Computed values

Q: What does HSE06@PBE give for chalcopyrite MgSiN2(110) surface (9.8 Å thin film)?
A: The VBM depth below vacuum is 6.26 eV.

Q: What does PBE+D3 give for a two-dimensional crystal of MgSbSe3?
A: The VBM depth below vacuum is 6.01 eV.

Q: What does DFT-PBEsol give for a two-dimensional crystal of ordered GeTe0.25Se0.75 (remark: doubtful)?
A: The VBM depth below vacuum is 4.33 eV.

Q: What does hybrid DFT (HSE06) give for the (11-20) surface of B2NP [R3m] (8.7 Å film)?
A: The VBM depth below vacuum is 5.25 eV.

Task: estimate the r2SCAN+D3(BJ)-ATM result for a sheet of Sb2Se3 [Pnma] (2 layers).
Answer: VBM depth below vacuum 5.13 eV
Experiment gives Sb2Se3 (orthorhombic, Pbnm setting, Pnma) an ionisation energy of 5.13 eV ((100) face, XPS valence band edge and secondary electron cut-off).

Task: estimate the DFT (LDA) result for Ga3PAs2(010) surface [Imm2] (17.8 Å thin film).
Answer: VBM depth below vacuum 5.00 eV

Task: estimate the DFT-PBEsol result for GePbCSn(11-20) surface [P3m1] (4.0 Å thin film).
Answer: VBM depth below vacuum 4.49 eV

Q: What does AM05 give for baddeleyite-type HfO2(001) surface (5.2 Å thin film)?
A: The VBM depth below vacuum is 6.95 eV.

Task: estimate the DFT (LDA) result for a two-dimensional crystal of GaIn2Al3Te2Se4 (remark: doubtful).
Answer: VBM depth below vacuum 6.02 eV

Q: What does revPBE+D3(BJ) give for a two-dimensional crystal of GaS [R-3m] (3-layer-thick film)?
A: The VBM depth below vacuum is 5.69 eV.
In the lab, GaS (P63/mmc) shows an ionisation energy of 6.5 eV.

Q: What does PBE+rVV10L give for the (11-20) surface of AgGaSbCl [R3m] (4.4 Å film)?
A: The VBM depth below vacuum is 5.50 eV.

Q: What does HSE06@PBE give for a neutral V(Ge) center in a sheet of GeSb2Se2Te2 (supercell size: 28 atoms) (remark: doubtful)?
A: The VBM depth below vacuum is 5.85 eV.

Q: What does rev-vdW-DF2 give for a two-dimensional crystal of Ni2CdBr6 [C2/m] (2-layer-thick film)?
A: The VBM depth below vacuum is 6.29 eV.

Q: What does DFT-PBE give for ordered Hf0.5Ti0.5O2(100) surface [C2/m] (5.1 Å thin film)?
A: The VBM depth below vacuum is 6.07 eV.

Q: What does DFT-PBEsol give for a (001)-oriented surface of high-temperature clinoenstatite (MgSiO3) (4.9 Å thin film)?
A: The VBM depth below vacuum is 5.79 eV.

Task: estimate the DFT-PBE result for ordered Si0.75Ge0.25(010) surface [Cc] (H-terminated 6.7 Å slab).
Answer: VBM depth below vacuum 4.34 eV

Q: What does HSE06@PBE give for a neutral V(S) center in a sheet of WSSe (supercell size: 36 atoms) (remark: doubtful)?
A: The VBM depth below vacuum is 5.91 eV.

Q: What does DFT-PBE give for Cu3Ag2Cl4Br(11-20) surface [R3m] (7.9 Å thin film)?
A: The VBM depth below vacuum is 5.39 eV.

Task: estimate the DFT-PBEsol result for the (010) surface of M'-YTaO4 [P2/c] (5.5 Å film).
Answer: VBM depth below vacuum 7.49 eV

Task: estimate the DFT (LDA) result for a two-dimensional crystal of Pt3Se5S [R3] (2-layer-thick film) (remark: doubtful).
Answer: VBM depth below vacuum 5.28 eV

Q: What does DFT-PBEsol give for ferroelectric TaLiO3(11-20) surface (5.1 Å thin film)?
A: The VBM depth below vacuum is 6.35 eV.

Task: estimate the PBE+U result for a sheet of Cr4O4Br3Cl (remark: doubtful).
Answer: VBM depth below vacuum 6.15 eV

Q: What does DFT (LDA) give for a two-dimensional crystal of molybdomenite (PbSeO3) (2-layer-thick film)?
A: The VBM depth below vacuum is 6.14 eV.

Task: estimate the rSCAN result for a sheet of MoSeTe (remark: doubtful).
Answer: VBM depth below vacuum 5.75 eV